First-principles data

Zr5Si4 in P41212, fluorine interstitial (F_i); DFT (r2SCAN); binding energy Eb of one inserted F atom 3.22 eV; volume change on inserting one F atom 8.4 Å³; M_tot(host cell + one F atom) − M_tot(host cell) 0.00 μB
Rb2NiO2 in I4/mmm; r²SCAN+U+rVV10; theoretical energy band gap 2.7 eV
CoNi8 in I4/mmm, (301) surface; r²SCAN+rVV10; surface energy 2.5 J m⁻²
CdGeN2 in Pna21; G₀W₀@r²SCAN (with r²SCAN's spin-orbit coupling added); theoretical minimum direct band gap (G0W0+SOC) 2.29 eV; theoretical direct QP gap minus fundamental QP gap (G_0W_0, SOC included) 0.03 eV
Zn2SiSe4 in I-42m; r²SCAN+rVV10; theoretical energy band gap 2.6 eV
Sr2SnO4 in P42/ncm; DFT (r2SCAN) (remark: no self-trapped carrier was found); electron self-trapping energy 0.00 eV; electron self-trapping energy at a metal or metalloid site 0.00 eV
Hf2S in P63/mmc; DFT-PBEsol; atomic volume 19 A^3/atom
Tm2Ir2Cu in Immm, (1 0 3) slab; DFT (r2SCAN); surface energy 1.7 J m⁻²
BaW2O6(TeO3) in Pnma; DFT (r2SCAN); atomic volume 15 A^3/atom [experiment: volume 14.80 Å³/atom (296 K, diffraction)]
ZrTaC2 in R-3m, (10-14) slab; BEEF-vdW, on RPBE's structures; BEEF-vdW adsorption energy of CO -0.65 eV
Na2Te2O7 in Imma; DFT (r2SCAN); formation energy -1.4 eV/atom
BaSb2 in P21/m; r²SCAN+rVV10; volumetric mass density 5.97 g/cm^3; signed distance to the hull of all other phases (positive above) -8 meV/atom; E_coh per atom 3.51 eV/atom; total density of states (TDOS) at EF 0.08 per eV per atom